DFT results

Calculations on rock-salt MgSe [Fm-3m] with r²SCAN+rVV10 yield an elongation of the equilibrium shape of 1, a flatness of the equilibrium shape of 1, a mean surface energy of the equilibrium shape of 0.527 J/m² and a formation energy of a 5 nm particle of -1.374 eV per atom.
With r2SCAN meta-GGA, we obtain for the (110) surface of NaSrMnH6 [F-43m] an ionization potential of 3.28 eV.
Calculations on F72 In11 P12 Tl1 [P-3m1] with r2SCAN meta-GGA yield a theoretical band gap of 4.96 eV.
With r²SCAN, against HSE06's band edges, we obtain for Mo on Ta's site in Ba2Ta2O7 [Cmcm] a defect's donor level, below the conduction-band bottom of 1.64 eV, a defect's acceptor level, above the valence-band top of 3.07 eV and a defect's deepest level, from the nearer band edge of 1.64 eV.
With r²SCAN+rVV10, we obtain for a neutral vacant Se site (VSe) in ordered Mg0.4Cd0.6Se [I-4m2] a change of the net moment by a vacancy of 0.00 μB.
Calculations on Sc3SbS [C2/c] with r²SCAN+rVV10 yield an elongation of the equilibrium shape of 1.09, a flatness of the equilibrium shape of 1.03, a share of the equilibrium shape on its main form of face of 30 %, a mean surface energy of the equilibrium shape of 1.08 J/m², a formation energy of a 5 nm particle of -1.104 eV per atom and a sphericity of the equilibrium shape of 0.92.
With r2SCAN meta-GGA, we obtain for SrMn4O8 [P21/c] (remark: the magnetic order is undecided) a magnetic moment of 0.23 μB/atom.
Experimentally, Er2Si2O7 (P21/c) has a volume of 12.69 Å³/atom (diffraction). With HSE06 hybrid DFT, we obtain for Er2Si2O7 [C2/m] a volume of 12.8 Å³/atom.
With r2SCAN meta-GGA, we obtain for O10 Sn4 Ti1 [P42/mnm] a shear modulus of 102 GPa and a Young's modulus of 264 GPa.
Calculations on Ca1 Ir1 [R-3m] with r²SCAN+rVV10 yield a largest atomic moment of 0.58 μB, a magnetisation of 0.18 T, a size of the spin polarisation at Fermi level of 29 % and a lead of parallel spins over the best other order of 5 meV per magnetic atom.
With HSE06 hybrid DFT, we obtain for SnIrSe [P21/c] a theoretical least direct gap of 1.37 eV and a theoretical band gap with spin-orbit coupling of 0.91 eV.
With r²SCAN+rVV10, we obtain for Ag32 Se32 Sn7 Tc1 [Cm] (remark: the magnetic order is undecided) a magnetic moment of 0.00 μB/atom.
With DFT (PBEsol), we obtain for the (113) surface plane of Ge2 Ni1 Zr1 [P4/nmm] (NM calculation) a work function of 4.14 eV.
Calculations on the (101) surface plane of Ga2 Mg1 Te4 [I-4] with r2SCAN meta-GGA (remark: may be polar) yield a surface energy of 0.38 J/m2.
With r2SCAN meta-GGA, we obtain for CsTi4S8 [R-3m] (remark: the magnetic order is undecided) a largest atomic moment of 0.13 μB, a magnetisation of 0.02 T and a size of the spin polarisation at Fermi level of 13 %.
Calculations on Ca1 La2 Te3 [P-3m1] with r²SCAN+rVV10 yield a density of 5.85 g/cm³, an energy above competing phases of 16 meV/atom, a cohesive energy of 4.89 eV/atom and a states at Fermi level of 0.47 per eV per atom.
With r2SCAN meta-GGA, we obtain for Fe5 Ir7 [Cmmm] a volume of 13.4 Å³/atom.
Calculations on CsBiCl4 [Cmc21] with r²SCAN+rVV10 yield a shear modulus of 6 GPa and a Young's modulus of 16 GPa.
Calculations on Ca5Si2O8(SO4) [Pnma] with HSE06 hybrid DFT yield a theoretical band gap of 6.20 eV.
With r2SCAN meta-GGA, we obtain for Cu1 In1 S4 Sn1 [P4122] a volume of 20.8 Å³/atom.
In experiments on V4O7 (P-1), the volume is 9.82 Å³/atom (diffraction). With r²SCANh, we obtain for V4O7 [P-1] a volume of 10.0 Å³/atom.
Calculations on Ba1 Nd2 O5 Zn1 [I4/mcm] with HSE06 hybrid DFT (remark: 4f levels left out) yield a theoretical least direct gap of 4.72 eV and a theoretical band gap with spin-orbit coupling of 4.46 eV.
With HSE06 hybrid DFT, we obtain for Li24Nb7AsO32 [R3m] a formation energy of -2.42 eV/atom.
Calculations on Ag2 Mg1 Se4 Si1 [Pmn21] with the study of doping limits (r²SCAN+rVV10, against HSE06's band edges) yield a n-type doping limit below the conduction-band bottom of 1.03 eV and a p-type doping limit above the valence-band top of -0.02 eV.
With RPBE, we obtain for the (001) surface plane of Ag1 Ti2 [I4/mmm] an adsorption energy of H by RPBE of -0.64 eV, an adsorption energy of S by RPBE of -3.57 eV and an adsorption energy of H less that of S by RPBE of 2.93 eV.
With r2SCAN meta-GGA, we obtain for the (110) surface plane of Al1 Ca1 Mg11 [C2/m] a surface energy of 0.72 J/m2.
Calculations on the (010) surface plane of clinobarylite (BaBe2Si2O7) with band alignment (HSE06, as a correction to r²SCAN) (remark: about 0.6 eV less on a face of like energy) yield a barrier for holes from InP by HSE06 of 2.18 eV and a limiting barrier from InP by HSE06 at the most stable face of 2.18 eV.
Experiment gives HgIn2Te4 (I-4) a volume of 33.81 Å³/atom (diffraction). Calculations on defect chalcopyrite HgIn2Te4 with r2SCAN meta-GGA yield a volume of 36.3 Å³/atom.
Calculations on Bi2 Li3 Rh2 [R3m] with r2SCAN meta-GGA yield a bulk modulus of 78 GPa.
With HSE06 hybrid DFT, we obtain for tetragonal DyNbO4 (remark: 4f moments left out) a magnetic moment of 0.00 μB/atom.
With PBE0, we obtain for Ba17 Ca9 La1 O27 [P3m1] a theoretical band gap of 0.00 eV.
With r2SCAN meta-GGA, we obtain for the (210) surface plane of Ge2 Ni4 Y1 [P42/mnm] (NM calculation) a work function of 3.93 eV.